Calculated properties

crystal  space group  case  method  remark  result  experiment
Cu3Se2  R32  -  HSE06 hybrid DFT  -  D(E) averaged from about 0.2 eV below to about 0.2 eV above E_F 0.554 states/eV per atom  -
γ-MoC  P-6m2  -  HSE06 hybrid DFT  -  D(E) averaged from about 0.2 eV below to about 0.2 eV above E_F 0.148 states/eV per atom  -
Ca4RhSn3  Pmm2  -  AM05  -  D(E) averaged from about 0.2 eV below to about 0.2 eV above E_F 0.563 states/eV per atom  -
YCo2NiGa4  R-3m  -1.5% uniaxial strain along [0001]  OFR2  -  D(E) averaged from about 0.2 eV below to about 0.2 eV above E_F 0.562 states/eV per atom  -
Si5CSn4  R3m  +1% biaxial strain in the (11-20) plane  LAK  -  D(E) averaged from about 0.2 eV below to about 0.2 eV above E_F 0.050 states/eV per atom  -
Mn6SiGeC2  I-42m  +1% biaxial strain in the (001) plane  HSE06 hybrid DFT  doubtful: it relaxed to a cell whose proportions differ from the given one's by over 8%  D(E) averaged from about 0.2 eV below to about 0.2 eV above E_F 0.327 states/eV per atom; spin polarisation near the Fermi level -40.22 %; largest atomic spin magnetic moment 3.857 μB; strain energy per atom 2.038 meV per atom; half-trace of the in-plane stress tensor (compression negative) 2.153 GPa  -
Nb2Cr3N5  P-6m2  -  GGA-PBEsol  -  D(E) averaged from about 0.2 eV below to about 0.2 eV above E_F 0.670 states/eV per atom  -
Sr2AuCuP2  P-6m2  on the lattice of Sr2NiCuP2  WC  -  D(E) averaged from about 0.2 eV below to about 0.2 eV above E_F 0.295 states/eV per atom  -
CrRu2  C2/m  -2.4% biaxial strain in the (001) plane  r2SCAN meta-GGA  -  D(E) averaged from about 0.2 eV below to about 0.2 eV above E_F 0.972 states/eV per atom; strain energy per atom 28.97 meV per atom; half-trace of the in-plane stress tensor (compression negative) -15.43 GPa  -
B2 IrAl  Pm-3m  +1.5% biaxial strain in the (111) plane, other dimensions held  GGA-PBEsol  -  D(E) averaged from about 0.2 eV below to about 0.2 eV above E_F 0.362 states/eV per atom; strain energy per atom 10.70 meV per atom; half-trace of the in-plane stress tensor (compression negative) 8.168 GPa  -
Ti3Au5  P4/mmm  +2.25% shear strain between [001] and [100]  GGA-PBEsol  doubtful: the run may have ended in a false, metastable or unconverged electronic or spin state  D(E) averaged from about 0.2 eV below to about 0.2 eV above E_F 0.925 states/eV per atom; largest atomic spin magnetic moment 0.003 μB  -
MgLa2FeO6  C2/m  -  r2SCAN meta-GGA  doubtful: the run may have ended in a false, metastable or unconverged electronic or spin state  D(E) averaged from about 0.2 eV below to about 0.2 eV above E_F 0.418 states/eV per atom; spin polarisation near the Fermi level -100 %  -
MnB2  P6/mmm  -  r2SCAN meta-GGA  not the ground state  D(E) averaged from about 0.2 eV below to about 0.2 eV above E_F 0.400 states/eV per atom; mean Fermi velocity ⟨v_F⟩ 3.466 10⁵ m/s; spin polarisation near the Fermi level 51.26 %; largest atomic spin magnetic moment 2.973 μB  ordered moment = 2.6 μB (powder, for Mn, neutron diffraction)
Ni5GaP  P4/mmm  +2% biaxial strain in the (100) plane  HSE06 hybrid DFT  -  D(E) averaged from about 0.2 eV below to about 0.2 eV above E_F 0.102 states/eV per atom; strain energy per atom 7.815 meV per atom; half-trace of the in-plane stress tensor (compression negative) 5.239 GPa  -
Mg2HfPb  P4/mmm  +2.25% shear strain between [100] and [001]  MS0  -  D(E) averaged from about 0.2 eV below to about 0.2 eV above E_F 0.447 states/eV per atom; mean Fermi velocity ⟨v_F⟩ 6.163 10⁵ m/s; strain energy per atom 1.731 meV per atom; shear stress σ_s 1.112 GPa  -
VTe2  Pnnm  -  r2SCAN meta-GGA  not the ground state  D(E) averaged from about 0.2 eV below to about 0.2 eV above E_F 0.387 states/eV per atom; largest atomic spin magnetic moment 1.367 μB  -
Ca4SiGe3  Cm  -  BEEF-vdW  -  D(E) averaged from about 0.2 eV below to about 0.2 eV above E_F 0.429 states/eV per atom  -
Cr5Cu  P4/mmm  -  DFT-LDA  -  D(E) averaged from about 0.2 eV below to about 0.2 eV above E_F 1.008 states/eV per atom  -
D1a MoNi4  -  -1.5% uniaxial strain along [110]  SCAN+rVV10  -  D(E) averaged from about 0.2 eV below to about 0.2 eV above E_F 0.984 states/eV per atom  -
MoTeSe  Pmn21  -  GGA-PBEsol  -  D(E) averaged from about 0.2 eV below to about 0.2 eV above E_F 0.334 states/eV per atom; VRH shear modulus G 82.06 GPa; Hill Young's modulus E_H 197.9 GPa; Poisson's ratio (Voigt–Reuss–Hill average) 0.206; polycrystalline longitudinal sound velocity 5.250 km s⁻¹; transverse elastic wave velocity in the polycrystal 3.195 km s⁻¹  -
Pt5Pd2Zn  I4/mmm  +2.4% biaxial strain in the (100) plane  SOGGA11  -  D(E) averaged from about 0.2 eV below to about 0.2 eV above E_F 1.018 states/eV per atom  -
ZrGe2  P6222  -  GGA-PBEsol  -  D(E) averaged from about 0.2 eV below to about 0.2 eV above E_F 0.419 states/eV per atom  -
Fe6Co  R-3m  at 3 GPa  HSEsol  -  D(E) averaged from about 0.2 eV below to about 0.2 eV above E_F 0.434 states/eV per atom; spin polarisation near the Fermi level -56.82 %; largest atomic spin magnetic moment 2.985 μB  -
Mn3Ge  Pm-3m  +3% uniaxial strain along [001]  GGA-PBEsol  -  D(E) averaged from about 0.2 eV below to about 0.2 eV above E_F 1.111 states/eV per atom; mean Fermi velocity ⟨v_F⟩ 1.917 10⁵ m/s; spin polarisation near the Fermi level 56.29 %; largest atomic spin magnetic moment 1.713 μB; magnetocrystalline anisotropy energy (positive for an easy axis) -0.058 meV per atom; magnetocrystalline anisotropy constant K (K > 0 for an easy axis) -0.794 MJ/m³  Mn3Ge (P63/mmc): ordered moment = 2.5 μB (for Mn, roughly, at 100 K, by neutron diffraction, on a powder); unstrained Mn3Ge (D0_22, I4/mmm): magnetic anisotropy constant = 0.91 MJ/m³ (298 K)